First-principles data

Crystal & Space group & System & measured & Functional & Remark & Result \\
\hline
FeC$_2$N$_2$S$_2$ & C2/m & uniaxially strained by +1.5% along [100], zero transverse strain & - & r2SCAN+rVV10 & not the ground state & softest optical mode frequency at q = 0 (negative if unstable) 125.7 1/cm \\
copper niobium arsenide Cu$_2$NbAs$_2$ & P$\bar{3}$m1 & - & - & DFT-HSE06 & - & calculated band-gap energy 0.00 eV \\
SrCo2CuO4 & P4/mmm & - & - & DFT-r2SCAN & doubtful & compression modulus 92 GPa \\
intermetallic NiCuIn$_4$ & P4/mmm & - & - & OFR2 & - & mean atomic volume 19.7 Å^3/atom \\
Si$_3$GeSn$_2$ & I$\bar{4}$m2 & biaxially strained by +1% in the (001) plane & - & DFT-r2SCAN & - & energy difference ΔE with respect to the unstrained lattice 1.822 meV/atom; mean in-plane normal stress in the tension-positive convention 1.197 GPa \\
manganese tungsten boride MnWB$_4$ & Immm & - & - & DFT-r2SCAN & doubtful: the cell and its end members may not have kept one structure & formation energy referenced to the P6/mmm phases of MnB$_2$ and WB$_2$ -50.40 meV/atom \\
intermetallic MnCo$_2$Pd & P4mm & - & - & DFT-PBEsol & - & heat of formation 0.07 eV/atom \\
ScIn2N3 & P-3m1 & - & - & SOGGA & - & reciprocal of the direction-averaged inverse hole effective mass 0.396 m_0; Hill shear modulus 112.4 GPa; Young's modulus (Voigt–Reuss–Hill average) 282.5 GPa; second-order elastic constant C$_{11}$ 370.2 GPa; second-order elastic constant C$_{12}$ 114.8 GPa \\
Sc$_2$SiGe & Amm2 & sheared by +3.38% between the [010] and [001] axes & - & DFT-PBEsol & without LO-TO splitting & ω$_{max}$(Γ) 340 1/cm \\
ScPdP & F-43m & - & - & DFT-r2SCAN & - & reciprocal of the direction-averaged inverse hole effective mass 0.216 m_0 \\
Sr4YSc7O16 & Pm & at 4 GPa & - & DFT-PBEsol & without LO-TO splitting & ω$_{max}$(Γ) 660 1/cm \\
AlBAs$_2$ & P$\bar{4}$m2 & under uniaxial strain of -0.8% in the [001] direction & - & DFT-r2SCAN & - & mean atomic volume 18.1 Å^3/atom \\
GeSbTe3 & R3m & -2.4% uniaxial strain along [1-100] & - & r2SCAN+rVV10 & - & softest optical mode frequency at q = 0 (negative if unstable) 40.07 1/cm \\
WC-type niobium mononitride & - & sheared by +3.6% between the [11$\bar{2}$0] and [0001] axes & - & DFT-r2SCAN & - & softest optical mode frequency at q = 0 (negative if unstable) 481.8 1/cm \\
Hf$_2$Sn$_2$Te$_5$S$_3$ & P1 & - & - & rev-vdW-DF2 & - & near-Fermi-level density of states (DOS, window half-width ≈ 0.4 eV) 0.124 states/eV per atom \\
ZrPb$_2$CGe$_2$ & I$\bar{4}$m2 & - & - & DFT-r2SCAN & - & near-Fermi-level density of states (DOS, window half-width ≈ 0.2 eV) 0.345 states/eV per atom \\
intermetallic HfTiAl$_2$ & P4/mmm & - & - & HISS & - & near-Fermi-level density of states (DOS, window half-width ≈ 0.2 eV) 0.431 states/eV per atom; mean carrier speed at the Fermi energy 5.909 10⁵ m/s \\
Rb4 S4 Se1 Te1 & Cm & in the Cs₄TeSeS₄ lattice & - & DFT-r2SCAN & without LO-TO splitting & ω$_{max}$(Γ) 368 1/cm \\
antiperovskite Mg$_3$NBi & - & - & - & DFT-PBEsol & - & ν (Hill average) 0.203; isotropic aggregate V$_P$ 5.183 km s⁻¹; shear sound speed (polycrystalline) 3.165 km s⁻¹; Debye temperature from elastic constants 405.3 K \\
Ga$_3$SnCN$_3$ & Pm & - & - & DFT-r2SCAN & - & heat of formation -0.21 eV/atom \\
calcium magnesium vanadium iodide CaMgVI$_6$ & P312 & - & - & rVV10 & doubtful & reciprocal of the direction-averaged inverse hole effective mass 2.574 m_0 \\
A15 trichromium silicide & - & biaxially strained by -3.6% in the (001) plane & - & SOGGA & - & near-Fermi-level density of states (DOS, window half-width ≈ 0.2 eV) 0.613 states/eV per atom; energy difference ΔE with respect to the unstrained lattice 60.37 meV/atom; mean in-plane normal stress in the tension-positive convention -25.75 GPa \\
silver cadmium gallium telluride AgCd$_2$GaTe$_4$ & I$\bar{4}$2m & biaxially strained by -0.5% in the (001) plane & - & DFT-r2SCAN & - & softest optical mode frequency at q = 0 (negative if unstable) 32.25 1/cm \\
Cd$_2$Al$_2$S$_2$Se$_3$ & P$\bar{3}$m1 & - & - & DFT (LDA) & - & compression modulus 43 GPa \\
SrSc2ZrO6 & P-3m1 & - & - & mTASK & - & calculated band-gap energy 4.94 eV \\
In2GaAsP2 & I-4m2 & - & - & r2SCAN+SOC & - & mean atomic volume 24.6 Å^3/atom \\
BeZn$_4$SSe$_4$ & R3m & - & - & DFT-PBEsol & - & heat of formation -0.70 eV/atom \\
intermetallic ScHfIr$_2$ & Cmmm & - & - & DFT-PBEsol & - & ν (Hill average) 0.337; isotropic aggregate V$_P$ 4.460 km s⁻¹; shear sound speed (polycrystalline) 2.212 km s⁻¹; Debye temperature from elastic constants 289.4 K \\
yttrium bismuth antimonide Y$_4$Bi$_3$Sb & Cmmm & - & - & DFT (LDA) & - & heat of formation -1.04 eV/atom \\
NaSr$_2$AsO & P4/mmm & - & - & DFT-HSE06 & - & calculated minimum direct energy gap 1.195 eV \\
Cs$_4$Na$_2$PAs & P$\bar{6}$m2 & - & - & r2SCAN+SOC & - & heat of formation -0.41 eV/atom \\
diamond (carbon) & - & - & volume = 5.67 Å³/atom (303 K, diffraction) & MACE-MPA-0 (machine-learned potential) & - & mean atomic volume 5.7 Å^3/atom \\